Calculated properties

Formula  Space group  Theory  Remark  net magnetic moment μ [μB per atom]  experiment
Eu2O2(SO4)  C2/c  HSEsol  -  1.33  -
monoclinic CuO  C2/c  RPBE  in its own antiferromagnetic order  0.00  -
tetragonal Fe2B  I4/mcm  r2SCAN+D3  -  1.53  net moment = 1.27 μB/atom (at a low temperature, by magnetometry, on a single crystal)
filled skutterudite CeFe4P12  Im-3  AM05  -  0.00  -
rocksalt EuS  -  BEEF-vdW  -  3.50  saturation moment per atom = 3.45 μB
Gd2CuO4  I4/mmm  r2SCAN+U  in its own antiferromagnetic order  0.00  -
LiEuPSe4  Ama2  DFT (PBEsol)  in its own antiferromagnetic order  0.00  -
Gd(NO3)(OH)2  P21  r2SCAN+D4  in its own antiferromagnetic order  0.00  -
orthorhombic perovskite TbFeO3  -  RPBE  in its own antiferromagnetic order; 4f moments left out  0.00  -
B2 HfCo  Pm-3m  HSE06+D3  -  0.49  -
Yb2Ti2O7  Fd-3m  HSE06+D3  -  0.18  -
Heusler Co2MnSi  Fm-3m  r2SCAN+D3  -  1.25  saturation moment per atom = 1.242 μB (L2_1 Heusler, 5 K, SQUID magnetometry)
Ce7Ni3  P63mc  HSEsol  -  0.81  -
D022 VPt3  -  RPBE  in its own antiferromagnetic order  0.00  saturation moment per atom = 0.025 μB (4.2 K, high-field magnetization to 150 kOe)
LaTi2Al20  Fd-3m  PBE+D3  -  0.00  -
rhodochrosite (MnCO3)  R-3c  vdW-DF-cx  in its own antiferromagnetic order  0.00  -
TiAu2  I4/mmm  MS2  in its own antiferromagnetic order  0.00  -
GdC2  I4/mmm  rev-vdW-DF2  in its own antiferromagnetic order  0.00  -
MoF5  C2/m  SCAN  -  0.00  -
bcc Ta  -  r2SCAN+D4  -  0.00  -
tolbachite (CuCl2)  -  HSE06+D3  in its own antiferromagnetic order  0.00  -
hexagonal Pd2Ge  P-62m  SCAN  -  0.00  -
CeB6  Pm-3m  HSEsol  in its own antiferromagnetic order  0.00  -
spinel MnFe2O4  Fd-3m  r2SCAN meta-GGA  -  0.71  saturation moment per atom = 0.714 μB (spinel, 0 K)